DFT results

Mo2NbTa3 (P4/mmm) by vdW-DF3-opt1 → mean atomic volume 16.8 Å^3/atom
Fe2AlGe (Fm-3m) by DFT-PBEsol → calculated bandgap energy 0.00 eV
Ga3AlAs2Sb2 (R3m), -2% uniaxial strain along [1-100] by GAM (remark: without LO-TO splitting) → ω_max(Γ) 333 1/cm
Cu2O (Cmcm) by SevenNet-0 (machine-learned potential) (remark: doubtful: it relaxed to a cell whose proportions differ from the given one's by over 8%) → mean atomic volume 12.5 Å^3/atom [observed: Cu2O (Pn-3m): volume = 12.96 Å³/atom (diffraction)]
Ag2Te2S (C2/m) by r2SCAN+SOC → formation enthalpy -0.02 eV per atom
Cd3La2Ca (P4/mmm) by HISS (remark: without LO-TO splitting) → ω_max(Γ) 154 1/cm
Hf2GeTiO8 (Cmm2), in the Hf2ZrTiO8 lattice by DFT-r2SCAN (remark: without LO-TO splitting) → ω_max(Γ) 736 1/cm
CdNi4Sb (C2/m) by SOGGA → mean atomic volume 13.1 Å^3/atom
Ti3N (R-3c) by DFT-PBEsol → K0 167 GPa
ZnBaO2 (P3121) by HISS → calculated bandgap energy 4.77 eV
HfPbO4 (Pmmm) by r2SCAN0 → calculated bandgap energy 2.73 eV
Ge3SnO8 (Pmmm) by DFT-PBEsol (remark: without LO-TO splitting) → ω_max(Γ) 836 1/cm
Zn2Mg2S3Se (P3m1) by GLLB-SC → calculated minimum direct energy gap 3.219 eV
NbZrGeS6 (P3m1) by rVV10 → mean atomic volume 21.0 Å^3/atom
Si2CN4 (Aea2), +1.2% uniaxial strain parallel to [100] by PET-MAD-S 1.6 (machine-learned potential) → wavenumber of the lowest-lying optical phonon at the Brillouin zone centre (negative if imaginary) 101.1 1/cm
BaCdO2 (P3121), on the lattice of BaZnO2 by DFT-r2SCAN → average nearest-neighbor distance ⟨dNN⟩ 2.141 Å, average distance from the Cd site to its 4 nearest neighbors 2.096 Å
Ba4PBiO (I4mm), +2.25% shear deformation between [100] and [001] by DFT-HSE06 → average nearest-neighbor distance ⟨dNN⟩ 2.894 Å, shortest Ba nearest-neighbour distance 2.520 Å, largest Ba–ligand distance in the first coordination shell 3.209 Å
Al7P5As2 (R3m) by DFT-r2SCAN → electron effective mass 0.33 m_0
Rb2WOCl5 (I4mm), +1.5% uniaxial strain along [001] by PET-OMat-S (machine-learned potential) (remark: without LO-TO splitting) → ω_max(Γ) 874 1/cm
Cu2ZnGeS3Te (Cm) by PET-MAD-S 1.6 (machine-learned potential) → mean atomic volume 20.5 Å^3/atom
CuTiHf (I4mm) by r2SCAN+SOC → mean atomic volume 16.8 Å^3/atom
GaAl2CuLa (I4mm) by DFT-HSE06 (remark: without LO-TO splitting) → ω_max(Γ) 285 1/cm
α-V2O5 (Pmmn), +3% (100) biaxial strain by HSE06+BSE → lowest direct exciton binding energy 1.367 eV, optical gap (lowest bright exciton) 2.977 eV
CaInAlTe4 (P4/nbm) by DFT-r2SCAN → wavenumber of the lowest-lying optical phonon at the Brillouin zone centre (negative if imaginary) 45.92 1/cm, directionally averaged lattice thermal conductivity κL at 300 K 1.267 W m-1 K-1, lattice contribution to the thermal conductivity normal to the c axis at 300 K 0.861 W m-1 K-1, lattice contribution to the c-axis thermal conductivity at 300 K 2.079 W m-1 K-1, κl,avg (300 K, no isotope scattering) 1.278 W m-1 K-1
ScPSe3 (P21/m) by DFT-PBEsol → K0 38 GPa
IrB (P63/mmc) by DFT-r2SCAN → D(E) averaged from about 0.2 eV below to about 0.2 eV above EF 0.140 states/eV per atom, direction-averaged ωp 4.872 eV, intraband plasma energy for polarisation parallel to the basal plane 4.675 eV, c-axis Drude plasma frequency 5.244 eV, ρ0λ averaged over transport directions 19.10 10⁻¹⁶ Ω m², ρ0λ within the basal plane 25.28 10⁻¹⁶ Ω m²
In3LiSc3Si2 (P-62m) by DFT-PBEsol → C33 76.57 GPa, C44 62.88 GPa, Poisson's ratio (Hill) 0.341, speed of sound (longitudinal, polycrystalline) 4.626 km s⁻¹, transverse wave speed cT in a polycrystalline solid 2.273 km s⁻¹, Debye temperature from elastic constants 285.8 K
Ca2SrNAs (P4/mmm) by DFT-PBEsol → K0 60 GPa
Ti6In2O (P-3m1) by DFT-r2SCAN → formation enthalpy -0.84 eV per atom
Au2CoSc3 (P4/mmm) by DFT-HSE06 → magnetic moment 0.16 Bohr magnetons per atom
MoW2Ta2N5 (P3m1), +1.6% uniaxial strain parallel to [0001] by DFT-r2SCAN → calculated bandgap energy 0.00 eV
Ni4PdCo (Cmmm), +1.5% (001) biaxial strain by r2SCAN+rVV10 → D(E) averaged from about 0.2 eV below to about 0.2 eV above EF 1.052 states/eV per atom, spin polarisation of the electronic states near the Fermi level -71.15 %, largest local spin magnetic moment μ_spin 2.116 μ_B